Experiment gives undoped HfO2 (phase not stated) a band gap of 5.8 eV. HSE06 gives vanadium substituting for Hf in tetragonal HfO2 (P42/nmc, No. 137) (6.25% V) a calculated maximum gap around the Fermi energy of 2.981 eV, a calculated energy gap between occupied and unoccupied states of 2.981 eV, a total magnetic moment per cell of 1 μB and a maximum local spin moment of 0.819 μB.
As measured, undoped Cu2SiS3 (Cc) has a band gap of 2.56 eV (powder). HSE06 gives B substituting for Si in monoclinic Cu2SiS3 (1 in 6) a calculated maximum gap around the Fermi energy of 2.509 eV and a calculated energy gap between occupied and unoccupied states of 0.000 eV.
r2SCAN gives a neutral Ga monovacancy in orthorhombic InGaAl2N4 (Amm2, No. 38) (32-atom cell) a calculated maximum gap around the Fermi energy of 0.586 eV and a calculated energy gap between occupied and unoccupied states of 0.032 eV.
Experiment gives CdS (F-43m) a band gap of 2.42 eV (sphalerite, 298 K). DSH gives zinc blende CdS a calculated maximum gap around the Fermi energy of 2.694 eV and a calculated energy gap between occupied and unoccupied states of 2.694 eV.